compound & symmetry & system & functional & remark & result & observed \\
\hline
scheelite-type scandium vanadate(101) slab & I41/a & 4.4 Å thick & MACE-MPA-0 (machine-learned potential) & - & surface energy 0.35 J/m² & - \\
digallium pentatelluride & I4/m & - & rMGGAC & - & calculated band gap 1.87 eV & Ga2Te5 (I4/m): smallest direct gap 1.36 eV (film, optical absorption corrected for scattering) \\
Sn2AsTe & R-3m & - & GGA-PBEsol & - & lowest optical phonon at the zone centre (negative if imaginary) 60.64 cm⁻¹ & - \\
Zr2FePtSbAs & Cc & - & HSE06 & - & energy of formation -0.77 eV per atom & - \\
Mo2RuAl5 & P4/mmm & - & LDA+SOC & - & density of states within about 0.4 eV of the Fermi level 0.739 states/eV per atom & - \\
RbPS3 & Immm & neutral S vacancy (3-fold site), 40-atom cell & HSE06 & - & mean outward shift of the defect site's first shell of neighbours -0.326 Å; largest shift of a host atom 0.352 Å & - \\
Mg5GaSn & P4/mmm & neutral Ga on the Sn site, 28-atom supercell & GGA-PBEsol & - & density of states within about 0.4 eV of the Fermi level 0.317 states/eV per atom & - \\
MoVS3Se & Pmm2 & neutral V vacancy (next to 2 S and 4 Se), 24-atom cell, from the pure elements & LDA & doubtful: it includes the strain energy of another functional's geometry & defect formation energy 5.19 eV & - \\
YNi4ZnSn2 & R-3m & (11-20) surface, 4.2 Å film & GAM & - & calculated band gap 0.00 eV & - \\
Al2AsBi(110) slab & I-42d & 6.4 Å thick & MS0 & - & ionization potential 4.93 eV & - \\
Sr3Ir2Ga4 & C2/m & - & r²SCAN & - & elastic Debye temperature 187.7 K & - \\
Pt3NiCu4 & Amm2 & neutral Pt monovacancy (next to 5 Cu, 1 Ni and 6 Pt), 32-atom supercell & r²SCAN+rVV10 & - & density of states within about 0.4 eV of the Fermi level 0.757 states/eV per atom; spin polarisation near the Fermi level -30.27 %; net spin moment of the cell 3.5 μB; largest spin moment on one atom 0.769 μB & - \\
YInSe3 & R3m & sheet, 2 layers & r²SCAN & doubtful & work function 3.85 eV & - \\
ZrIn3 & I4/mmm & neutral H in an interstitial position, In-rich environment, 36 atoms per supercell & GGA-PBEsol & - & defect formation energy 0.22 eV & - \\
Hf2Ti4In2C(101) slab & I4/mmm & 19.6 Å thick & HSE06 & - & calculated band gap 0.00 eV & - \\
HfTaW2Si2 & Fmm2 & (110) surface, 8.7 Å film & GGA-PBEsol & - & surface energy 2.56 J/m² & - \\
Sr2NiCuAs2 & P-6m2 & - & BEEF-vdW & doubtful & density of states within about 0.4 eV of the Fermi level 0.435 states/eV per atom & - \\
CrZrTaC3(010) slab & Imm2 & 6.7 Å thick & WC & doubtful: it includes the strain energy of another functional's geometry & surface energy 1.69 J/m² & - \\
CrS2 & R3m & sheet, 1 layer & HSE06+D3 & - & ionization potential 6.23 eV & - \\
germanium phosphide & P-3m1 & ultrathin sheet, layer count 2 & rev-vdW-DF2 & - & calculated smallest direct gap 1.090 eV & bulk GeP (C2/m): band gap 0.9 eV \\
Sr2CaPt4Ga3 & C222 & Co replacing Pt (site 3 of 3), 1 out of 12 & GGA-PBEsol & - & lattice constant a 5.992 Å; lattice constant b 5.986 Å; lattice constant c 11.30 Å; mean distance from the doped site to its 5 nearest neighbours 2.555 Å; change in volume per atom -1.017 % & - \\
ordered Mg0.5Zn0.5O(100) slab & Pna21 & 14.1 Å thick & r²SCAN & - & calculated band gap 2.42 eV & Mg0.5Zn0.5O (alloy): band gap 4.5 eV (film) \\
ordered In0.5Al0.5As & Amm2 & - & HSE06 & - & density of states within about 0.4 eV of the Fermi level 0.289 states/eV per atom & - \\
TaMoReSe6 & Cm & - & PET-OMAD-S+D3(BJ) (machine-learned potential) & - & bulk modulus 66 GPa & - \\
RhTeBr & P3m1 & Pd substituting for Rh, 1 in 9 & rVV10 & - & substitution energy 0.39 eV & - \\
ScCoFeGe2 & I-4m2 & (100) surface, 7.7 Å film & r²SCAN & - & calculated band gap 0.00 eV & - \\
CaPd6Bi & P4/mmm & Sc replacing Ca, 1 out of 4 & r²SCAN & - & density of states within about 0.4 eV of the Fermi level 0.457 states/eV per atom & - \\
ordered Cd0.25Zn0.75Te & P-4m2 & neutral Zn monovacancy (site 1 of 2), 32-atom supercell & r²SCAN & - & mean outward shift of the defect site's first shell of neighbours -0.119 Å; largest shift of a host atom 0.124 Å & - \\
barium thioaluminate(100) slab & P4/nbm & 11.5 Å thick & r²SCAN+SOC & - & calculated band gap 3.90 eV & bulk BaAl2S4 (cubic, Pa-3): band gap 4.1 eV \\
Rh2Pt & Pnma & - & AM05 & doubtful: it includes the strain energy of another functional's geometry & energy of formation -0.01 eV per atom & - \\
IrNi3Si2 & Pmc21 & neutral Ir monovacancy, 24-atom supercell & r²SCAN+SOC & - & density of states within about 0.4 eV of the Fermi level 0.307 states/eV per atom & - \\
Au2AgAl & P4/mmm & - & LDA & - & density of states within about 0.2 eV of the Fermi level 0.265 states/eV per atom & - \\